DFT results

crystal; symmetry; case; functional; remark; result; observed
BaSi(PO4)2; No. 12; -; DFT-r2SCAN; -; net magnetic moment μ 0.00 Bohr magnetons per atom; -
In2WSe4; No. 62; no spin; r2SCAN+rVV10; -; "mass density 5.72 g/cc; cohesive energy of the solid 3.83 eV per atom"; -
Ta9B19N25; No. 143; -; DFT-r2SCAN; -; volume per atom 7.8 Å³/atom; -
InMo3N5; No. 12; -; DFT-r2SCAN; -; "mass density 5.75 g/cc; decomposition energy ΔEd (compound minus competing phases) 101 meV atom⁻¹; cohesive energy of the solid 5.16 eV per atom; DOS at EF 0.19 per eV per atom"; -
AgCuSb2Te2S2; Pmn21; -; vdW-DF3-opt2; -; formation energy -0.14 eV per atom; -
TaNb3Mn8Sn4; Pm-3m; (210) surface; DFT-PBEsol; -; E_surf 2.15 J m⁻²; -
LaSnTaO6; No. 14; -; r2SCAN+rVV10; -; volume per atom 13.2 Å³/atom; -
CaCo3Cu5; No. 191; -; DFT-r2SCAN; -; volume per atom 13.9 Å³/atom; -
Ca2TiVN4; P4mm; double counting: fixed, bands: pbesol, kelvin: 600; PBEsol+DMFT at 600 K with a fixed double counting, paramagnetic; -; "energy gap from paramagnetic DMFT 0.0 eV; ratio of the DMFT effective mass to the band mass 3.04; DMFT-calculated electronic heat capacity coefficient per f.u. 25.5 mJ/(mol K²); maximum single-axis long-lived local moment of the paramagnetic phase from DMFT 0.77 μ_B; largest DMFT instantaneous local moment m_inst along the spin quantisation axis 1.69 μ_B"; -
Hf4Ta3; No. 191; -; DFT-r2SCAN; -; net magnetic moment μ 0.00 Bohr magnetons per atom; -
VTcO3; No. 161; (01-12) facet; DFT-r2SCAN; -; E_surf 1.55 J m⁻²; -
CuMgCoO3; P21/m; -; r2SCAN+U; -; volume per atom 9.7 Å³/atom; -
Ba3Ti3O6(BO3)2; P-62m; -; r2SCAN+rVV10; -; "mass density 5.04 g/cc; decomposition energy ΔEd (compound minus competing phases) 22 meV atom⁻¹; cohesive energy of the solid 6.69 eV per atom"; -
TeO3; No. 15; -; DD-r2SCANH with spin-orbit coupling; -; calculated band gap Eg 3.46 eV; TeO3 (VF3-type rhombohedral (phase I, beta-TeO3), R-3c): band gap 3.25 eV (powder)
ScVWO7; No. 14; -; r2SCAN+rVV10; -; calculated direct band gap 2.43 eV; -
B4O3N2; Fdd2; -; DFT-r2SCAN; -; volume per atom 10.0 Å³/atom; -
Heusler Ni2FeSn; -; (331) facet; DFT-r2SCAN; -; E_surf 1.55 J m⁻²; -
NbRuSn; No. 216; -; DFT-r2SCAN; -; formation energy -0.19 eV per atom; -
RuIr2O7; No. 14; -; r2SCAN+rVV10; -; volume per atom 10.5 Å³/atom; -
MoSn3As6; No. 4; -; r2SCAN+rVV10; -; "mass density 6.69 g/cc; decomposition energy ΔEd (compound minus competing phases) 84 meV atom⁻¹; cohesive energy of the solid 3.54 eV per atom; DOS at EF 0.26 per eV per atom"; -
AlSiSe3; No. 162; -; r2SCAN+rVV10; -; net magnetic moment μ 0.00 Bohr magnetons per atom; -
In2B; No. 5; -; DFT-r2SCAN; -; "mass density 6.14 g/cc; cohesive energy of the solid 3.62 eV per atom; DOS at EF 0.28 per eV per atom"; -
PdSi6; Pmm2; -; DFT-r2SCAN; -; net magnetic moment μ 0.00 Bohr magnetons per atom; -
Hf8C2N3; No. 12; (201) facet; DFT-r2SCAN; -; E_surf 2.37 J m⁻²; -
Mg2CoNi3; No. 166; -; DFT-r2SCAN; -; "largest local moment 1.85 μ_B; magnetic polarization J 0.42 T; modulus of the electron spin polarization P(EF) 49 %; lowest energy among non-FM spin configurations, referenced to FM 93 meV per magnetic atom"; -
AgFe4F14; P21/m; -; r2SCAN+U; -; formation energy -2.40 eV per atom; -
Er7Mn8O24; No. 6; -; r2SCAN+U; 4f moments left out; "largest local moment 3.34 μ_B; magnetic polarization J 0.79 T; modulus of the electron spin polarization P(EF) 100 %; lowest energy among non-FM spin configurations, referenced to FM 8 meV per magnetic atom"; -
Fe3Ga5O12; No. 4; -; DFT-r2SCAN; -; volume per atom 10.3 Å³/atom; -
GaGe3N5; No. 6; -; DFT-r2SCAN; -; volume per atom 12.1 Å³/atom; -
Ta5MoC4; No. 99; -; DFT-r2SCAN; -; "mass density 14.07 g/cc; cohesive energy of the solid 8.19 eV per atom; DOS at EF 0.269 per eV per atom"; -
LiCrBO3(OH); No. 9; -; r2SCAN+U; -; "mass density 3.72 g/cc; decomposition energy ΔEd (compound minus competing phases) 58 meV atom⁻¹"; -
Co2N; No. 224; -; DFT-r2SCAN; -; formation energy 0.31 eV per atom; -